Simulation summary

When tetragonal Hf2TiInN (P4/mmm) is calculated with r2SCAN, the magnitude of the Ti quadrupole coupling constant is 54.8 MHz, the max. NQR freq. (Ti) is 11.7 MHz, the electric field gradient (EFG) V_zz at indium nuclei is -2.30 ×10²¹ V/m², the asymmetry parameter of the electric field gradient at In is 0.00, the magnitude of the In quadrupole coupling constant is 42.9 MHz and the max. NQR freq. (In) is 7.14 MHz.

We ran r2SCAN with spin–orbit coupling on rhombohedral Ti2V11 (R-3m) and found that its m_orb(Ti) for M ∥ c is -0.003 Bohr magnetons and its μ_orb of Ti (spins ∥ a) is -0.001 Bohr magnetons.

We ran r2SCAN+rVV10 shifted to the HSE06 gap on orthorhombic CsNd2CuSe4 (Cmcm) and found that its long-wavelength refractive index is 2.53, its electronic dielectric constant is 6.41, its refractive index at 589 nm is 2.75, its long-wavelength birefringence is 0.134, its birefringence at 589 nm is 0.243 and its direct absorption edge (α = 1 μm⁻¹) is 2.79 eV.

We ran r2SCAN+U on monoclinic SrCu(TeO3)2 (C2/c) and found that its magnitude of the Cu quadrupole coupling constant is 40.8 MHz, its max. NQR freq. (Cu) is 20.4 MHz, its electric field gradient (EFG) V_zz at tellurium nuclei is -44.3 ×10²¹ V/m² and its asymmetry parameter of the electric field gradient at Te is 0.24.

When rhombohedral Sc4CoRhCu2 (R-3m) is calculated with r2SCAN, the average volume per atom is 16.6 A^3/atom.

We ran r2SCAN on orthorhombic La2AgAu3 (Imm2) and found that its reflectance (λ = 450 nm) is 47 %, its reflectance (λ = 550 nm) is 53 %, its reflectance (λ = 633 nm) is 53 % and its reflectance (λ = 650 nm) is 54 %.

We ran r2SCAN on B2 FeCo and found that its B_0 is 201 GPa. Measurements on it find a bulk modulus of 188 GPa (300 K).

We ran r2SCAN with spin–orbit coupling on orthorhombic sodium metaphosphate (Pnma) and found that its spin splitting ΔE_VB is 0.00 meV, its spin-splitting coefficient α_VB is 0.00 eV Å, its spin-splitting energy ΔE (CB) is 0.00 meV and its linear spin-splitting coefficient of the conduction band is 0.00 eV Å.

When BaAg2In2 (I4/mmm) is calculated with r2SCAN, the CIELAB lightness L* is 88, the color coordinate a* is -1, the b* coordinate in CIELAB colour space is 15 and the CIELAB chroma C* is 15.

When monoclinic SrAu2Al3 (C2/m) is calculated with r2SCAN, the E_f is -0.61 eV atom⁻¹.

When Zr2Co3Pt (R-3m) is calculated with r2SCAN, the Zr 4d PDOS at E_F (states/eV/Zr atom) is 0.97, the Co 3d PDOS at E_F (states/eV/Co atom) is 0.68 and the Pt 5d PDOS at E_F (states/eV/Pt atom) is 0.18.

When monoclinic Sr2CeCrO6 (P21/c) is calculated with r2SCAN+U, the magnetization is 0.17 T.